Calculated properties

Compound, Symmetry, System, Method, Remark, Result, measured
MgPtCuIn intermetallic, "F-43m, cubic", -, r2SCAN meta-GGA, -, heat of formation -0.5 eV/atom, -
barium zirconium oxide Ba4Zr3O10, "I4/mmm, tetragonal", -, HSE06 hybrid DFT, -, calculated largest eigenvalue gap in the neighborhood of the Fermi level 4.680 eV; calculated HOMO-LUMO energy gap ΔEHL 4.680 eV, -
LaNi2Ga intermetallic, "P6_3/mmc, hexagonal", -, PBEsol+DMFT, -, max. long-lived d moment (PM state) 0.062 μB; max. d-shell μ_inst 0.995 μB; quasiparticle mass enhancement factor m*/mb 1.209, -
barium strontium tin oxide BaSrSn3O8, "Cm, monoclinic", -, r2SCAN meta-GGA, -, absorption edge at α = 10 μm⁻¹ 4.476 eV; power reflection coefficient at 589 nm 9.951 %; index of refraction n for 589 nm light 1.922; 589 nm extinction coefficient 0.000; index of refraction n for 193 nm light 2.189; 193 nm extinction coefficient 0.397, -
Ba2SrZn2Ga2 intermetallic, "R-3m, rhombohedral", "neutral barium on the strontium site (Ba_Sr), 28-atom simulation cell", r2SCAN+rVV10, -, density of electronic states g(E) within roughly 0.4 eV on either side of the Fermi level 0.806 states/eV per atom, -
RhPt2Al3 intermetallic, "P4/mmm, tetragonal", -, PET-OMAD-S (machine-learned potential), without LO-TO splitting, highest-frequency Γ mode without LO–TO splitting 344 1/cm, -
Nb2 O6 S2 Ti1 V1, "Amm2, orthorhombic", -, MS0, -, total magnetic moment per atom 0.2 Bohr magnetons per atom, -
Ge1 La1 Mn2 Si1, "I4mm, tetragonal", -, DFT (PBEsol), without LO-TO splitting, highest-frequency Γ mode without LO–TO splitting 380 1/cm, -
Ru2RhCo3 intermetallic, "P3m1, trigonal", -, DFT (PBEsol), -, lowest optical phonon frequency at Γ (imaginary shown as negative) 84.90 1/cm, -
MoNi8, I4/mmm, "neutral Ni vacancy (next to 2 Mo and 10 Ni), 27-atom cell", GAM, -, density of electronic states g(E) within roughly 0.4 eV on either side of the Fermi level 1.295 states/eV per atom, -
ScAuCuGa, F-43m, -, r2SCAN meta-GGA, -, density of electronic states g(E) within roughly 0.2 eV on either side of the Fermi level 0.346 states/eV per atom; avg. Fermi velocity vF 6.677 10⁵ m/s, -
cadmium mercury zinc selenide CdHgZn2Se4, "Pm, monoclinic", -, HSE06 hybrid DFT, -, calculated largest eigenvalue gap in the neighborhood of the Fermi level 1.215 eV; calculated HOMO-LUMO energy gap ΔEHL 1.215 eV, -
cadmium sulphide, "R3m, rhombohedral", "(11-20) face, 4.1 Å thick layer", r2SCAN+D3(BJ), -, conduction band minimum below the vacuum level 3.7 eV, "CdS (P63mc): electron affinity 4.8 eV (single crystal, photoemission)"
lithium yttrium lutetium fluoride Li2YLuF8, "I-4, tetragonal", -, DFT (PBEsol), -, "polycrystalline shear modulus in the Voigt-Reuss-Hill approximation 33.22 GPa; modulus of elasticity (Hill average) 88.53 GPa; highest zone-center phonon frequency of the computed cell 471.8 1/cm; excess enthalpy over a mechanical mixture of I41/a LiYF4 and I41/a LiLuF4 0.111 meV/atom; Poisson's ratio νH in the Hill approximation 0.332; speed of sound (longitudinal, polycrystalline) 5.090 km/s", -
lithium neptunium oxide Li4NpO5, "I4/m, tetragonal", -, MACE-MPA-0 (machine-learned potential), -, bulk modulus 80 GPa, -
chromium cobalt gallium carbide CrCo2GaC, "P4/mmm, tetragonal", "neutral gallium on the cobalt site (Ga_Co), 30-atom simulation cell", DFT (PBEsol), -, density of electronic states g(E) within roughly 0.4 eV on either side of the Fermi level 0.765 states/eV per atom; spin polarization near the Fermi level -27.36 %; net magnetic moment of the simulation cell (spin only) 13.38 μB; largest on-site spin moment 0.927 μB, -